Within SevenNet-l3i5 (machine-learned potential), cubic AlAuGa in F-43m (same cell size and shape as CuGaAl) is found to have a polycrystalline longitudinal elastic wave velocity v_l of 4.530 km/s, a transverse sound velocity v_t of the polycrystalline aggregate of 1.249 km/s and a Θ_D (elastic) of 167.5 K.
Within PBEsol, cubic HfO6Sr2Zr in Fm-3m is found to have a V/N of 14.0 A^3/atom.
In the lab, Sn3Zr5 (P63/mcm) shows a formation enthalpy of -569.6 kJ/mol, or -0.7379 eV/atom (direct synthesis calorimetry). hexagonal Sn3Zr5 in P6_3/mcm was studied in PET-OMat-S (machine-learned potential), where its heat of formation equals -0.57 eV per atom.
Within PBE, rhombohedral CHfP3Ti3 in R3m (under uniaxial strain of -4.5% in the [0001] direction) is found to have an average strain perpendicular to the loading direction of 1.540 %.
Within LDA, tetragonal MgO6Sn5 in P4mm ((001) biaxial strain, ε_∥ = +2.25%, ε_⊥ = 0) is found to have an electron effective mass m* of 0.34 m₀.
Within PBEsol+D3, monoclinic As2In4NP in Pm (under uniaxial strain of +1.2% in the [010] direction) is found to have a V/N of 23.9 A^3/atom.
CoCuMo2 in P4/mmm was studied in SevenNet-0 (machine-learned potential) (remark: without LO-TO splitting), where its top zone-centre optical mode equals 215 1/cm.
Within rSCAN, Cs3Bi in Fm-3m (at 2 GPa) is found to have a V/N of 45.0 A^3/atom.
Within SCAN, monoclinic HfS4V in Pc is found to have a total magnetic moment per atom of 0.17 μB/atom.
Within revPBE, a sheet of BiSbSeTe2 is found to have a hole effective mass (harmonic mean over directions) of 0.324 m₀.
Within r2SCAN, orthorhombic HfP4W2Zr in Pmm2 (-1.5% isotropic strain within the (010) plane) (remark: doubtful) is found to have a DOS near E_F (about ±0.2 eV) of 0.116 states/eV per atom.
tetragonal Mo2N (+3% isotropic strain within the (001) plane) was studied in PET-OMAD-S (machine-learned potential), where its strain energy E_s equals 30.53 meV atom⁻¹ and its half-trace of the in-plane stress tensor (compression negative) equals 13.52 GPa.
Within PET-MAD-S 1.6 (machine-learned potential), InB2Sb3 in Imm2 is found to have a Θ_D (elastic) of 319.7 K.
Within PBEsol, orthorhombic AlGaNSb in Pmm2 is found to have an average Fermi velocity of 7.487 10⁵ m/s.
cubic Rb4Se4Zr in P-43m was studied in HSE06, where its calculated VBM–CBM gap equals 3.67 eV.
Within PBEsol, tetragonal Cs2I3Rb in I4/mmm (under uniaxial strain of +1.5% in the [001] direction) (remark: without LO-TO splitting) is found to have a top zone-centre optical mode of 70 1/cm.
Within r2SCAN, Cs2Se in Fdd2 is found to have a heat of formation of -1.21 eV per atom.
As measured, SnO (P4/nmm) has a volume of 17.48 Å³/atom (diffraction). Within rev-vdW-DF2, α-SnO in P4/nmm is found to have a V/N of 17.9 A^3/atom.
orthorhombic PtSi in Pnma was studied in PBE, where its d_max from Si to its first coordination shell equals 2.891 Å.
hexagonal SiTh in P6_3/mmc was studied in PET-OMat-S (machine-learned potential) (remark: without LO-TO splitting), where its top zone-centre optical mode equals 250 1/cm.
Within optB88-vdW, orthorhombic ordered W0.25Mo0.75S2 in Imm2 is found to have a hole effective mass (harmonic mean over directions) of 0.808 m₀.
hexagonal MnNiP in P-62m (-0.8% isotropic strain within the (0001) plane) was studied in PBE, where its V/N equals 11.3 A^3/atom.
rutile O2Ti (+1.5% isotropic strain within the (001) plane) was studied in PBEsol, where its lattice strain Δd/d_0 of the (001) planes equals -0.904 %.
In experiments on unstrained PbS0.5Se0.5 (alloy, Fm-3m), the band gap is 0.33 eV (300 K). tetragonal ordered PbS0.5Se0.5 in P4/mmm (+1.2% isotropic strain within the (001) plane) was studied in PBE, where its calculated minimum vertical band gap equals 0.443 eV.
monoclinic CuO8W2Zn in P2 was studied in PBE (remark: doubtful), where its DOS near E_F (about ±0.4 eV) equals 0.335 states/eV per atom.
Within PBEsol, orthorhombic HfO6Pb2Ti in Amm2 (remark: doubtful) is found to have a V/N of 13.3 A^3/atom.
Mg4ZnO5 in R-3m (-1.5% biaxial strain in the (10-10) plane) was studied in PBE, where its electron effective mass m* equals 0.37 m₀.
orthorhombic ordered SnS0.5Se0.5 in Pmn2_1 was studied in r2SCAN, where its calculated minimum vertical band gap equals 1.069 eV.
Within r2SCAN, orthorhombic HfO4Si in Pmc2_1 is found to have an electron effective mass m* of 0.65 m₀.
LaAgPb5 in P4/mmm (+1.5% biaxial strain in the (001) plane) was studied in PBEsol, where its calculated VBM–CBM gap equals 0.00 eV.
Measurements on unstrained BP (adamantine, F-43m) find a band gap of 2.0 eV (300 K). zinc-blende BP (+1.6% isotropic strain within the (001) plane) was studied in GFN1-xTB (tight binding), where its calculated VBM–CBM gap equals 1.82 eV.
FePtSb in P-62m was studied in PBE, where its V/N equals 17.1 A^3/atom.